First-principles data

At the MACE-MPA-0 (machine-learned potential) level, SmHfSi (I4/mmm, No. 139) shows a K_0 of 75 GPa. At the vdW-DF level, KNaTaNbO6 (Pmmm, No. 47) shows a calculated minimum direct energy gap of 1.883 eV. At the PBEsol level, cubic diamond (C) (+1.5% biaxial strain in the (001) plane) shows a lowest optical phonon frequency at Γ (imaginary shown as negative) of 1267 cm-1, an average ε_∞ of 5.913, a static refractive index n(0) averaged over directions of 2.432 and a birefringence n_∥ − n_⊥ relative to the optic axis of -0.043. Measurements on unstrained C (diamond, Fd-3m) find an electronic permittivity of 5.7 (from n squared) and a refractive index of 2.42 (average index). Measurements on unstrained C (graphite, P63/mmc) find a size of the birefringence of 0.5 (single crystal). According to PBE, InGaScAlO6 (R3, No. 146) (+1.5% uniaxial strain along [0001]) has a strain-induced change in total energy of 1.579 meV/atom and a uniaxial tensile stress (negative in compression) of 3.336 GPa. At the LDA level, fluorite-type CoSi2 (Fm-3m) (+2% uniaxial strain along [111]) shows a V/N of 12.4 Å³ per atom. In the lab, unstrained CoSi2 (Fm-3m) shows a volume of 12.87 Å³/atom (diffraction). At the r2SCAN level, CsLaSn2S6 (P4/mmm, No. 123) (remark: doubtful: it includes the strain energy of another functional's geometry) shows a formation energy of -1.04 eV atom⁻¹. According to PBE, MgF2 (Pbcn, No. 60) has a D_calc of 3.097 g/cm³, an average nearest-neighbor distance ⟨d_NN⟩ of 1.990 Å, a lattice parameter a of 4.648 Å, a b of 5.627 Å, a lattice constant c of 5.109 Å and a mean distance d_avg of the 6 nearest atoms from the Mg site of 2.020 Å. As measured, MgF2 (sellaite, P42/mnm) has a density of 3.15 g/cm³ (given as specific gravity). At the PBEsol+D3 level, In2SeS (P-6m2) shows a reciprocal of the direction-averaged inverse hole effective mass of 0.132 m_0. At the PBEsol level, tau-MnAl shows an electronic density of states near the Fermi level (within about 0.2 eV) of 0.545 states/eV per atom, a mean carrier speed at the Fermi energy of 4.512 10⁵ m/s, a spin polarization P close to the Fermi level of -38.52 % and a largest local spin magnetic moment μ_spin of 2.257 μB. In experiments on MnAl (τ, P4/mmm), the ordered moment is 1.94 μB (for Mn). According to PBEsol, W2MoO9 (Cmmm, No. 65) (+1% biaxial strain in the (010) plane) (remark: doubtful: the gap is so narrow that the bands may be inverted) has an electron effective mass m* of 0.22 m_0. At the PBEsol level, Li2Co3TaO8 (R-3m, No. 166) (+2% uniaxial strain along [0001], other dimensions held) (remark: doubtful) shows a calculated minimum direct energy gap of 0.785 eV. According to WC, WTeO6 (P4/mmm) (remark: doubtful) has an electronic density of states near the Fermi level (within about 0.2 eV) of 0.134 states/eV per atom.